DFT results

orthorhombic tridymite (SiO₂) (space group C222₁)
functional: GGA-PBE
cell length a: 5.035 Å
length of lattice vector b: 8.897 Å
unit cell dimension c: 8.389 Å
mass per unit volume: 2.124 g cm⁻³
mean nearest-neighbour (NN) spacing: 1.621 Å
shortest interatomic distance: 1.616 Å
expt.: a = 5.034, b = 8.755, c = 8.212 Å (diffraction, on the paper's own axes), density 2.26 g/cm³ (α-tridymite, natural mineral)

half-Heusler MgCuSn
functional: GGA-PBEsol
cell length a: 6.156 Å
mass per unit volume: 5.882 g cm⁻³
mean nearest-neighbour (NN) spacing: 2.665 Å
shortest interatomic distance: 2.665 Å
expt.: a = 6.22 Å

TaWN2 (space group Pmm2), C substituting for N (next to 4 Ta and 2 W), 1 in 16
functional: GGA-PBEsol
cell length a: 2.858 Å
length of lattice vector b: 2.899 Å
unit cell dimension c: 5.011 Å
mean distance between the dopant and its 6 nearest neighbours: 2.198 Å
change in cell volume per atom: 0.194 %

rhombohedral GeSb₂Se₂Te₂ (space group R3m)
functional: rVV10
cell length a: 4.230 Å
unit cell dimension c: 40.52 Å

orthorhombic RuCoNi₂Si₈ (space group Cmmm)
functional: GGA-PBE
cell length a: 7.760 Å
length of lattice vector b: 10.96 Å
unit cell dimension c: 3.853 Å

Cd3Se2Te (space group P3m1), P substituting for Se (site 2 of 2), 12.5% P
functional: r²SCAN
cell length a: 4.391 Å
unit cell dimension c: 10.95 Å
mean distance between the dopant and its 4 nearest neighbours: 2.502 Å
change in cell volume per atom: -1.356 %

orthorhombic PbSiGeSn (space group Pmm2)
functional: GGA-PBEsol
cell length a: 4.342 Å
length of lattice vector b: 4.334 Å
unit cell dimension c: 6.160 Å
mass per unit volume: 6.110 g cm⁻³
mean nearest-neighbour (NN) spacing: 2.639 Å
average distance from Si to its 4 nearest neighbors: 2.644 Å

monoclinic Si₂CO₆ (space group C2)
functional: GGA-PBEsol
cell length a: 7.565 Å
length of lattice vector b: 4.846 Å
unit cell dimension c: 5.096 Å

tetragonal BaO₂ (space group I4/mmm), Lu substituting for Ba, 1 in 8
functional: GGA-PBE
cell length a: 3.826 Å
unit cell dimension c: 6.881 Å
mean distance between the dopant and its 10 nearest neighbours: 2.581 Å
change in cell volume per atom: -0.997 %

trigonal ordered Sn₀.₂₅Ge₀.₆₂₅Si₀.₁₂₅ (space group P3m1), In substituting for Sn (next to 3 Ge and 1 Si), 1 in 8
functional: GGA-PBEsol
cell length a: 4.133 Å
unit cell dimension c: 13.65 Å
mean distance between the dopant and its 4 nearest neighbours: 2.570 Å
change in cell volume per atom: -0.238 %

FeCoB (space group Fmmm)
functional: GGA-PBEsol
cell length a: 4.127 Å
length of lattice vector b: 6.940 Å
unit cell dimension c: 7.135 Å
mass per unit volume: 8.164 g cm⁻³
mean nearest-neighbour (NN) spacing: 2.105 Å
shortest interatomic distance: 2.064 Å

LiAuSn2 (space group P-3m1)
functional: r²SCAN
cell length a: 4.365 Å
unit cell dimension c: 5.528 Å